formula	space group	system	functional	remark	result	measured
ZrTa3Si8	Amm2	-	SevenNet-l3i5 (machine-learned potential)	-	polycrystalline shear modulus in the Voigt-Reuss-Hill approximation 59.21 GPa; Young's modulus (Voigt–Reuss–Hill average) 159.0 GPa; VRH Poisson's ratio 0.343; longitudinal wave velocity of the polycrystalline aggregate 5.675 km/s; polycrystalline transverse sound velocity 2.777 km/s; Debye temperature ΘD from the average sound velocity 372.6 K	-
SnSiO4	P21	-	optB86b-vdW	doubtful: it includes the strain energy of another functional's geometry	formation enthalpy -2.15 eV/atom	-
MgH2TeO5	C2/c	-	PW91	-	hole effective mass (harmonic mean over directions) 2.783 m0	-
tiemannite (mercury(II) selenide)	-	external pressure of 2 GPa	PET-MAD-S 1.6 (machine-learned potential)	-	volume per atom 28.7 Å³ per atom	HgSe (F-43m) at ambient pressure: volume = 28.15 Å³/atom (diffraction)
Sc2InY2N5	R-3m	-	PBEsol	-	hole effective mass (harmonic mean over directions) 0.412 m0	-
BeZn3Hg3S7	R3m	-	LDA	-	calculated density 5.995 g cm⁻³; average nearest-neighbor distance 2.300 Å; lattice constant a 3.828 Å; c-axis lattice parameter 67.52 Å; average Zn-site bond length (4 nearest neighbors) 2.316 Å	-
HfZr3O8	I-42m	-3.6% biaxial strain in the (001) plane	PBE0	-	theoretical bandgap energy 6.89 eV	-
ramsdellite manganese(IV) oxide	-	-	LDA	-	maximum local spin moment 2.241 μB	MnO2 (P42/mnm): ordered moment = 2.34 μB (for Mn)
D023 Pd3Tl	-	-	PET-OMAD-S (machine-learned potential)	-	volume per atom 16.1 Å³ per atom	-
hexagonal WC	P-6m2	-3% biaxial strain in the (0001) plane, other dimensions held	PBE	without LO-TO splitting	highest phonon wavenumber at q = 0 (without LO–TO splitting) 652 cm-1	-
HfSnS2Se2	Pm	ε = +2% along [001], all other strain components zero	PET-OMAD-S+D3(BJ) (machine-learned potential)	-	energy relative to the unstrained structure 2.874 meV/atom; stress along the uniaxial loading direction (positive for tension) 2.045 GPa	-
WRuO4	Cmmm	-	PBE	-	lattice constant a 6.817 Å; lattice parameter b 6.909 Å; c-axis lattice parameter 2.830 Å; calculated density 8.692 g cm⁻³; average nearest-neighbor distance 1.977 Å; minimum distance from O to its nearest neighbors 1.939 Å	-
MoP	P-6m2	-	LDA	-	density of states within about 0.2 eV of the Fermi energy 0.373 states/eV per atom; average band velocity magnitude at EF 6.455 10⁵ m/s	-
CoTa2O6	C2/m	-0.8% biaxial strain in the (001) plane	CHGNet 0.3.0 (machine-learned potential)	-	volume per atom 12.5 Å³ per atom	unstrained CoTa2O6 (P42/mnm): volume = 11.43 Å³/atom (diffraction)
AgAl3	Cmmm	-	r2SCAN	-	density of states within about 0.2 eV of the Fermi energy 0.335 states/eV per atom	-
filled skutterudite LaFe4Sb12	-	-	PBEsol	-	net spin moment 0.05 μB per atom	-
Na3BiO4	I-42m	-	RPBE+U	doubtful	hole effective mass (harmonic mean over directions) 5.959 m0	-
MgZn3O4	P3m1	[0001] axis strained uniaxially by +1.5%	PBEsol	doubtful	ε(0) 8.9	-
InAlBi2	R-3m	[0001] axis strained uniaxially by +1.5%	PBE	-	lattice constant a 4.236 Å; c-axis lattice parameter 22.63 Å; calculated density 7.931 g cm⁻³; average nearest-neighbor distance 3.022 Å; minimum distance from Al to its nearest neighbors 2.951 Å; longest Al–neighbour distance in the first coordination sphere 2.951 Å	-
GaAl3N4	Pm	(001)-plane biaxial strain: +1.5%	PBEsol	-	ε(0) 9.3	-
In2TeSe	-	sheet, biaxial in-plane strain ε = +0.75%	HSEsol	doubtful: the step to a band edge, which was taken from another method's bands, may not hold here	theoretical bandgap energy 1.82 eV	-
BiVTe4	Cmmm	external pressure of 0.5 GPa	PBEsol	-	net spin moment 0.14 μB per atom	-
KScSn2O6	P4/mmm	-	PBE	-	calculated density 5.237 g cm⁻³; average nearest-neighbor distance 2.176 Å; lattice constant a 4.033 Å; c-axis lattice parameter 8.136 Å; average Sn-site bond length (6 nearest neighbors) 2.046 Å	-
LiCoF4	P2_1/c	[100] axis strained uniaxially by -2%	PBE	not the ground state	net spin moment 0.67 μB per atom	-
Sc3InN4	Pmmm	-	WC	-	theoretical Eg (direct) 0.684 eV	-
K2InCoF6	Fm-3m	-	PET-OMat-S (machine-learned potential)	without LO-TO splitting	highest phonon wavenumber at q = 0 (without LO–TO splitting) 413 cm-1	-
WSn3O8	Pmmm	(100)-plane biaxial strain: +1%	r2SCAN	-	density of states within about 0.4 eV of the Fermi energy 0.293 states/eV per atom	-
Sr2RuSnO6	C2/m	[100] axis strained uniaxially by +1%	SevenNet-l3i5 (machine-learned potential)	-	volume per atom 13.3 Å³ per atom	-
LiCuZr4S8	F-43m	-	GFN1-xTB (tight binding)	without LO-TO splitting	highest phonon wavenumber at q = 0 (without LO–TO splitting) 377 cm-1	-
fluorite MgF2	Fm-3m	-	BLYP	-	theoretical Eg (direct) 6.667 eV	MgF2 (P42/mnm): band gap = 12.2 eV
copper zinc tin selenide	I-42m	-	PET-OMAD-S+D3(BJ) (machine-learned potential)	-	volume per atom 21.9 Å³ per atom	volume = 22.93 Å³/atom (diffraction)
NaCl-type yttrium(III) phosphide	-	-	PBE	-	density of states within about 0.2 eV of the Fermi energy 0.106 states/eV per atom	-